DFT (PBE) run on GeSi₆C₇ in I4̄m2, #119, -1% biaxial strain in the (100) plane finished: calculated direct band gap = 1.322 eV
DFT (PBEsol) run on γ-copper iodide finished: calculated direct band gap = 1.192 eV; vs experiment: band gap 2.95 eV (298 K)
DFT (PBE) run on α-gallium phosphate, +3% shear strain between [1-100] and [0001] finished: calculated direct band gap = 4.500 eV; vs experiment: unstrained GaPO4 (P3121): band gap 7.1 eV
RPBE+U run on TiZrZn₂O₆ in C2/m, #12 finished: calculated direct band gap = 2.915 eV
HSE06@PBE run on Al2GeSiO7 in Cm, +1% biaxial strain in the (001) plane, other dimensions held finished: calculated direct band gap = 5.199 eV
HSE06@PBE run on stishovite (SiO2) in P42/mnm, at 1.5 GPa finished: calculated direct band gap = 7.242 eV; vs experiment: SiO2 (P42/mnm) at ambient pressure: optical gap 8.75 eV (single crystal, 290 K, optical absorption threshold)
hybrid DFT (HSE06) run on HfZrBa₂O₆ in Fm3̄m, #225 finished: calculated direct band gap = 4.897 eV
optB88-vdW run on Cd₂MgS₂Se in P3m1, #156, on the lattice of MgZn2S2Se finished: calculated direct band gap = 1.604 eV
DFT (r2SCAN) run on B₃P₂N in Cmc2₁, #36 finished: calculated direct band gap = 1.106 eV
HSE06@PBE run on Al₂GaN₃ in Cm, #8 finished: calculated direct band gap = 4.500 eV; vs experiment: Al2GaN3 (alloy, P63mc): band gap 4.87 eV (film, optical transmittance and reflectance)
PW91 run on Ba2CdWO6 in Fm-3m, on the lattice of Ba2CoWO6 finished: calculated direct band gap = 3.133 eV
DFT-LDA run on Zn₂Hg₃S₃Se₂ in R3m, #160 (remark: doubtful: the gap is so narrow that the bands may be crossed or inverted) finished: calculated direct band gap = 0.051 eV